Calculations on WSSe (P-6m2, No. 187) (pressurized to 4.5 GPa) with optB88-vdW yield a volume per atom of 18.5 Å³ per atom.
Calculations on MgAl2S4 (Fd-3m) (-0.5% biaxial strain in the (001) plane) with DFT (PBEsol) yield a volume per atom of 18.7 Å³ per atom. Experimentally, unstrained MgAl2S4 (Pnma) has a volume of 19.10 Å³/atom (diffraction).
Calculations on rock-salt RbI (Fm-3m, No. 225) (pressurized to 1 GPa) with DFT (PBEsol) yield a volume per atom of 45.0 Å³ per atom. As measured, RbI (Fm-3m) at ambient pressure has a volume of 49.47 Å³/atom (diffraction).
Calculations on rutile TiO2 (P42/mnm, No. 136) (pressurized to 7.5 GPa) with DFT (PBE) yield a volume per atom of 10.3 Å³ per atom. Experimentally, TiO2 (P42/mnm) at ambient pressure has a volume of 10.38 Å³/atom (diffraction).
With PET-OMAD-S (machine-learned potential), we obtain for Ta3AlC2 MAX phase (+1% (0001) biaxial strain) a volume per atom of 13.2 Å³ per atom. When unstrained Ta3AlC2 (P63/mmc) is measured, the volume is 13.18 Å³/atom (293 K, diffraction).
With PET-OMAD-S (machine-learned potential), we obtain for TiNbMo2 (P2/m, No. 10) a volume per atom of 15.8 Å³ per atom.
With PET-OMat-S+D3(BJ) (machine-learned potential), we obtain for ordered AlAs0.25Sb0.75 (R3m, No. 160) (+3% (0001) biaxial strain) a volume per atom of 28.7 Å³ per atom.
With DFT (PBEsol), we obtain for SnGeC14 (P-4m2) a volume per atom of 7.6 Å³ per atom.